Compound & Symmetry & Case & experiment & Method & Remark & Result \\
\hline
tetragonal GdOBr & P4/nmm & - & - & HSE06 & - & theoretical band gap 3.04 eV \\
tetragonal CuPd$_{2}$Fe & P4/mmm & - & - & PBEsol+SOC & - & magnetization M 0.88 μB/atom \\
rhombohedral NbAg$_{3}$S$_{3}$Se & R3m & - & - & PET-OMat-S (machine-learned potential) & - & lowest optical-branch frequency at the BZ center (negative for an imaginary mode) 45.63 cm⁻¹; average lattice thermal conductivity at 300 K 2.097 W/(m·K); phonon thermal conductivity perpendicular to the c-axis at 300 K 2.002 W/(m·K); κ$_{ph}$ ∥ c at 300 K 2.287 W/(m·K); lattice thermal conductivity (κ$_{xx}$ + κ$_{yy}$ + κ$_{zz}$)/3 at 300 K with one isotope per element 2.104 W/(m·K) \\
Mg2V2O7 & P-1 & -3% biaxial strain in the (010) plane, other dimensions held & - & r²SCAN & without LO-TO splitting & highest optical phonon frequency at Γ 1052 cm⁻¹ \\
tetragonal Mg$_{5}$SrN$_{2}$Sb$_{2}$ & I4/mmm & - & - & rSCAN & - & reciprocal of the direction-averaged inverse hole effective mass 0.159 m_e \\
Mn2AlB2 MAB phase & Cmmm & -1% uniaxial strain along [100] & - & PET-OMat-S (machine-learned potential) & - & lowest optical-branch frequency at the BZ center (negative for an imaginary mode) 212.5 cm⁻¹ \\
MgCdPb2P4 & I-4 & - & - & r²SCAN & without LO-TO splitting & highest optical phonon frequency at Γ 355 cm⁻¹ \\
Y6In2GaP3 & C2/m & +1% biaxial strain in the (010) plane & - & PBEsol & without LO-TO splitting & highest optical phonon frequency at Γ 312 cm⁻¹ \\
monoclinic TlNa$_{2}$CsCl$_{4}$ & P2/m & - & - & r²SCAN & - & total (electronic + ionic) dielectric constant 13.2 \\
Ir2RhPt & Pmm2 & - & - & PBEsol & - & lowest optical-branch frequency at the BZ center (negative for an imaginary mode) 106.4 cm⁻¹; λ$_{e}$-ph 0.351; 300 K electron mean free path 7.979 nm \\
VGe2 & I4/mmm & - & - & HISS & - & theoretical band gap 0.00 eV \\
Ni2Cu & P-3m1 & - & - & r2SCAN+rVV10 & - & DOS near E$_{F}$ (about ±0.4 eV) 0.972 states/eV per atom; spin polarization near E$_{F}$ -66.42 %; highest spin moment of any atom 0.694 μB \\
rhombohedral RhZnF$_{6}$ & R$\bar{3}$ & +0.8% isotropic strain within the (0001) plane & - & r2SCAN+rVV10 & - & magnetization M 0.12 μB/atom \\
Heusler GaMnCo$_{2}$ & - & -0.8% [110] uniaxial strain & unstrained GaMnCo2 (Fm-3m): saturation moment per atom = 1.018 μB (single crystal, 5 K, SQUID magnetometry) & PBEsol & - & magnetization M 1.02 μB/atom \\
orthorhombic MgGeZn$_{2}$O$_{4}$ & Pmm2 & - & - & HSE06+BSE & - & index of refraction at 589 nm (excitons included) 2.445 \\
tetragonal CaBaSb & P4/nmm & - & - & SOGGA & doubtful: the average over energy may be far from the value at the Fermi level itself, and can even change the other way & DOS near E$_{F}$ (about ±0.2 eV) 1.591 states/eV per atom \\
trigonal ScAcTeO$_{6}$ & P312 & -1% [0001] uniaxial strain & - & HSE06 & - & lowest optical-branch frequency at the BZ center (negative for an imaginary mode) 97.43 cm⁻¹ \\
rhombohedral Al$_{5}$P$_{2}$As$_{3}$ & R3m & - & - & optB88-vdW & - & cell volume per atom 22.7 Å^3/atom \\
monoclinic K$_{4}$H$_{2}$ClBr & P2/m & at 6 GPa & - & SevenNet-0 (machine-learned potential) & - & cell volume per atom 22.8 Å^3/atom \\
hexagonal Zr$_{3}$Si$_{5}$ & P$\bar{6}$2m & - & - & PBEsol & - & cell volume per atom 16.4 Å^3/atom \\
orthorhombic CuPt$_{2}$Ta & Pmmm & - & - & PBEsol & - & cell volume per atom 14.6 Å^3/atom \\
Sc2S & P-3m1 & +2.4% uniaxial strain along [1-100] & - & PBEsol & without LO-TO splitting & highest optical phonon frequency at Γ 347 cm⁻¹ \\
tetragonal Cu$_{2}$MgGeSe$_{4}$ & I$\bar{4}$2m & +1.5% [001] uniaxial strain & - & PBEsol & - & cell volume per atom 22.3 Å^3/atom \\
rhombohedral Ag$_{4}$KNBr$_{2}$ & R$\bar{3}$m & - & - & OFR2 & doubtful: it includes the strain energy of another functional's geometry & formation energy from the elements -0.12 eV atom⁻¹ \\